{"formula": "CdHgZn2S4", "sg": "R3m", "xc": "DFT-PBEsol", "remark": "doubtful", "static permittivity": 12}
{"formula": "cubic RhSi2", "sg": "Fm-3m, #225", "xc": "DFT-r2SCAN", "bulk modulus [GPa]": 173}
{"formula": "monoclinic In2GaAlAs4", "sg": "Pm, #6", "xc": "DFT-PBEsol", "volume [Å³ per atom]": 25}
{"formula": "hexagonal CaSiTeO6", "sg": "P-6c2, #188", "case": "uniaxially strained by +4.5% along [0001], zero transverse strain", "xc": "DFT-PBEsol", "calculated smallest direct gap [eV]": 3.498}
{"formula": "trigonal HfPbS3Te", "sg": "P3m1, #156", "xc": "DFT-r2SCAN", "density of states within about 0.2 eV of the Fermi level [states/eV per atom]": 0.375}
{"formula": "rhombohedral Ag2InGaO4", "sg": "R-3m, #166", "case": "(1,1) superlattice", "xc": "DFT-PBEsol", "energy of formation [eV per atom]": -1.1}
{"formula": "cubic Rb2AgAlI6", "sg": "Fm-3m, #225", "xc": "rSCAN", "remark": "doubtful: it includes the strain energy of another functional's geometry", "energy of formation [eV per atom]": -1.1}
{"formula": "hexagonal MgZrAu2Si2", "sg": "P-6m2, #187", "xc": "DFT-PBEsol", "shear modulus (Hill average) [GPa]": 71.19, "Young's modulus (Hill average) [GPa]": 179.8, "elastic constant C11 [GPa]": 256.5, "elastic constant C12 [GPa]": 112.8, "elastic constant C13 [GPa]": 66.97, "elastic constant C33 [GPa]": 169.2}
{"formula": "tetragonal NaLi2SeCl", "sg": "I4mm, #107", "xc": "DFT-HSE06", "density [g/cm³]": 2.152, "mean distance to the nearest neighbour [Å]": 2.552, "lattice constant a [Å]": 4.074, "lattice constant c [Å]": 14.07, "mean distance from the Na site to its 20 nearest neighbours [Å]": 3.876}
{"formula": "orthorhombic Ge2N2O", "sg": "Cmc2_1, #36", "case": "under biaxial strain of +0.8% in the (001) plane", "xc": "DFT-PBEsol", "volume [Å³ per atom]": 14, "lab value": "unstrained Ge2N2O (Cmc21): volume = 13.68 Å³/atom (diffraction)"}
{"formula": "Ca3SiO", "sg": "Imma", "case": "-1% biaxial strain in the (001) plane", "xc": "SCAN0", "calculated band gap [eV]": 1.2, "lab value": "unstrained Ca3SiO (Imma): band gap = 0.87 eV (powder, diffuse reflectance)"}
{"formula": "NbPt", "sg": "Pmma", "case": "-0.8% uniaxial strain along [001]", "xc": "r2SCAN+D3(BJ)", "density of states within about 0.2 eV of the Fermi level [states/eV per atom]": 0.795, "mean Fermi velocity [10⁵ m/s]": 4.369, "energy relative to the unstrained cell [meV/atom]": 1.048, "uniaxial stress, positive in tension [GPa]": -2.748}
{"formula": "Ga3P2As", "sg": "I-4m2", "case": "-3% biaxial strain in the (001) plane, other dimensions held", "xc": "DFT-r2SCAN", "mean distance to the nearest neighbour [Å]": 2.333, "shortest distance from As to its first shell of neighbours [Å]": 2.382, "longest distance from As to its first shell of neighbours [Å]": 2.382}
{"formula": "triclinic MgGaAlSe2STe", "sg": "P1, #1", "xc": "N12", "highest zone-centre vibration of the computed cell [cm⁻¹]": 414.7, "energy of mixing from MgGaAlSe3Te and MgGaAlS3Te in the P1 structure [meV/atom]": 2.454}
{"formula": "rhombohedral ordered Sn0.6Si0.2Ge0.2", "sg": "R3m, #160", "xc": "DFT-r2SCAN", "energy of formation [eV per atom]": 0.1}
{"formula": "Ti2TaNi", "sg": "P4/mmm", "xc": "DFT-r2SCAN", "calculated band gap [eV]": 0.0}
{"formula": "cubic Mo3Ir", "sg": "Pm-3n, #223", "case": "uniaxially strained by +2% along [111], zero transverse strain", "xc": "DFT-HSE06", "calculated band gap [eV]": 0.0, "lab value": "unstrained Mo3Ir (Pm-3n): band gap = 0 eV (a metal, no gap)"}
{"formula": "tetragonal Rb2MgH4", "sg": "I4/mmm, #139", "xc": "RPA@r2SCAN", "energy of formation [eV per atom]": -0.3}
{"formula": "hexagonal HfZrSbN", "sg": "P-6m2, #187", "xc": "DFT-HSE06", "density of states within about 0.2 eV of the Fermi level [states/eV per atom]": 0.341}
{"formula": "CsRbZn2As2", "sg": "P-3m1", "xc": "DFT-HSE06", "calculated smallest direct gap [eV]": 1.067, "hole mass (harmonic mean over directions) [m_e]": 0.160}
{"formula": "trigonal WTi3SSe7", "sg": "P3m1, #156", "xc": "rVV10", "lowest optical phonon at the zone centre (negative if imaginary) [cm⁻¹]": 12.63}
{"formula": "Bi2O2S", "sg": "Fmmm", "xc": "DFT (LDA)", "volume [Å³ per atom]": 17}
{"formula": "Zr2VAuN", "sg": "P4/mmm", "xc": "MACE-MPA-0 (machine-learned potential)", "remark": "without LO-TO splitting", "top optical phonon [cm⁻¹]": 474}
{"formula": "tetragonal InAuCu2Sn8", "sg": "I4/mmm, #139", "xc": "DFT-r2SCAN", "volume [Å³ per atom]": 25}